SevenNet-0 (machine-learned potential) run on MgHg3S3Se in Pm, -1% biaxial strain in the (001) plane finished: volume per atom = 27 Å3/atom
SevenNet-0 (machine-learned potential) run on ordered Cd0.5Zn0.5S in No. 156, P3m1 site ordering, fraction of unlike pairs = 50% finished: configurational energy relative to the ordered P3m1 structure containing 25% unlike pairs = -1.194 meV/atom
rev-vdW-DF2 run on Mn2Sb2Te5 in No. 164, shear strain of +1.5% between the [1-100] and [0001] directions finished: near-Fermi-level density of states (DOS, window half-width ≈ 0.2 eV) = 0.279 states/eV per atom, spin polarization P close to the Fermi level = 12.50 %, largest local spin magnetic moment μ_spin = 4.127 Bohr magnetons, elastic strain energy = 0.515 meV/atom, shearing stress (τ) = 0.385 GPa
PET-OMat-S (machine-learned potential) run on GeSi2O6 in No. 21, uniaxially strained by -0.8% along [001] finished: volume per atom = 15 Å3/atom
DFT (PBEsol) run on omega-Hf finished: near-Fermi-level density of states (DOS, window half-width ≈ 0.2 eV) = 0.794 states/eV per atom, Fermi-surface average of v_F = 3.521 10⁵ m/s, G_Hill = 64.46 GPa, E_Hill = 162.5 GPa, c11 = 208.1 GPa, c12 = 80.55 GPa [measured: Hf (P63/mmc): shear modulus = 55.8 GPa (polycrystal, 293 K); Hf (hcp, P63/mmc): Young's modulus = 137.88 GPa]
SevenNet-l3i5 (machine-learned potential) run on RuMoWB2 in No. 65 finished: G_Hill = 98.65 GPa, E_Hill = 269.9 GPa
DFT (PBEsol) run on rock salt ScC in No. 225 finished: volume per atom = 12 Å3/atom
PBE0 run on Sr2HfZrO6 in I4/m finished: calculated E_g^dir = 6.298 eV
DFT (r2SCAN) run on Cd2SO in No. 123, (110) plane strained biaxially by -1% finished: ε_zz (z normal to the (110) plane) = 0.942 %
DFT (r2SCAN) run on Ti3SrBa2O9 in No. 164 finished: lattice constant a = 5.610 Å, c = 6.865 Å, theoretical density = 5.767 g cm⁻³, average distance from each atom to its closest neighbor = 2.144 Å
MACE-MPA-0 (machine-learned potential) run on LaAs2 in No. 64 finished: formation energy from the elements = -1.0 eV per atom
DFT (PBE) run on CoMnSb2As2 in No. 6, shear strain of +1.8% between the [010] and [001] directions finished: average distance from each atom to its closest neighbor = 2.440 Å, shortest center-to-vertex distance in the Co coordination polyhedron = 2.359 Å, maximum distance from Co to its first-shell neighbors = 2.585 Å
PET-OMat-S (machine-learned potential) run on SnSiO4 in Cmmm (remark: without LO-TO splitting) finished: highest-frequency Γ mode without LO–TO splitting = 794 1/cm
DFT-LDA run on ScGa2AlN4 in P3m1 finished: m_h* (harmonic average over directions) = 0.577 m_0
HSE06@PBE run on berlinite (AlPO4) in No. 154, uniaxially strained by -3% along [11-20] finished: calculated E_g^dir = 7.756 eV
DFT (PBEsol) run on CdKSb in No. 129 finished: lattice constant a = 4.766 Å, c = 8.221 Å, theoretical density = 4.860 g cm⁻³, average distance from each atom to its closest neighbor = 3.145 Å [measured: a = 4.778, c = 8.277 Å (tetragonal, powder XRD)]
DFT (PBEsol) run on ordered PbZr0.5Ti0.5O3 in No. 25, (001) plane strained biaxially by -1% (remark: without LO-TO splitting) finished: highest-frequency Γ mode without LO–TO splitting = 728 1/cm
DFT (r2SCAN) run on ZrSSe in No. 5 finished: volume per atom = 25 Å3/atom
RPBE run on Zr2LaRbO6 in No. 123 finished: formation energy from the elements = -3.2 eV per atom
DFT (PBEsol) run on ordered Ga0.5Al1.5O3 in No. 148, uniaxially strained by +3% along [0001] finished: avg. transverse strain ε_T = -0.379 %
DFT (PBE) run on Al2Cd3Pd3 in No. 25 finished: volume per atom = 17 Å3/atom
AM05 run on CdTe, uniaxial [001] strain of +3.6%, laterally clamped (remark: without LO-TO splitting) finished: highest-frequency Γ mode without LO–TO splitting = 130 1/cm [measured: unstrained CdTe (F-43m): highest zone-centre phonon = 141 cm⁻¹ (Raman scattering)]
HSE06@PBE run on CdRbBr3 in No. 186 finished: calculated bandgap = 3.9 eV
GFN1-xTB (tight binding) run on ordered AlP0.2As0.8 in No. 160 finished: G_Hill = 29.50 GPa, E_Hill = 77.31 GPa, c11 = 115.0 GPa, c12 = 48.62 GPa, c13 = 40.47 GPa, c33 = 122.7 GPa
GFN1-xTB (tight binding) run on ordered W0.25Mo0.75SSe in No. 156 (remark: doubtful: it relaxed to a cell whose proportions differ from the given one's by over 8%) finished: volume per atom = 18 Å3/atom
PET-OMAD-S (machine-learned potential) run on ZrAl2BaO6 in No. 155, external pressure of 2 GPa (remark: without LO-TO splitting) finished: highest-frequency Γ mode without LO–TO splitting = 755 1/cm
DFT (PBE) run on NiRuHf2Si2 in No. 166, external pressure of 1.5 GPa finished: near-Fermi-level density of states (DOS, window half-width ≈ 0.2 eV) = 0.270 states/eV per atom
DFT (PBEsol) run on InAlO3 in Imma finished: electron band mass = 0.28 m_0
GFN1-xTB (tight binding) run on wurtzite AlAs in P63mc finished: volume per atom = 22 Å3/atom [measured: AlAs (F-43m): volume = 22.67 Å³/atom (diffraction)]
DFT (PBE) run on SnPb3Se4 in No. 123, uniaxially strained by +1.6% along [110] finished: avg. transverse strain ε_T = -0.083 %
LDA (VWN) run on AgCrS2 in R3m finished: net magnetization = 0.8 μB per atom
DFT (PBEsol) run on CrWP2Cl2 in No. 187 finished: near-Fermi-level density of states (DOS, window half-width ≈ 0.2 eV) = 0.824 states/eV per atom